HSE06 gives CdHgZn2S4 in Cm a V/N of 22.7 Å3/atom.
PET-OMat-S (machine-learned potential) predicts that LuLiSTe in R-3m has a V/N of 24.2 Å3/atom.
r2SCAN gives Pb4SSe2Te in R3m a V/N of 38.9 Å3/atom.
r²SCAN-L predicts that In4Pd4BiSb3 in P-43m has a V/N of 23.6 Å3/atom.
PET-OMat-S (machine-learned potential) predicts that Co4Al3Ge in P4/mmm has a V/N of 11.8 Å3/atom.
r²SCAN+D3(BJ) gives Ga3Al2As4Sb in R3m a V/N of 23.7 Å3/atom.
r²SCAN+SOC predicts that CuHg2GaSe3S in Cm has a V/N of 24.4 Å3/atom.
r2SCAN gives NaBeN in Cmce a V/N of 10.7 Å3/atom.
rev-vdW-DF2 gives MgPt2Zn3 in P6/mmm a V/N of 16.3 Å3/atom.
r2SCAN gives Pb3CdSe2Te2 in R3m a V/N of 30.3 Å3/atom.
TM gives CaPtP in I4_1md a V/N of 19.2 Å3/atom.
OFR2 predicts that ScTiIrGa in P4mm has a V/N of 16.3 Å3/atom.
PET-OMat-S (machine-learned potential) predicts that Sc3YO in Pm-3m (at 0.5 GPa) has a V/N of 19.9 Å3/atom.
SCAN+rVV10 gives tetragonal PbTiO3 in P4mm a V/N of 12.6 Å3/atom. In experiments on it, the volume is 12.68 Å³/atom (298 K, diffraction).
SevenNet-0 (machine-learned potential) gives K2Ag2ThS4 in C2/m a V/N of 25.8 Å3/atom.
PBEsol gives Mg2CdZnS4 in I-42m a V/N of 22.1 Å3/atom.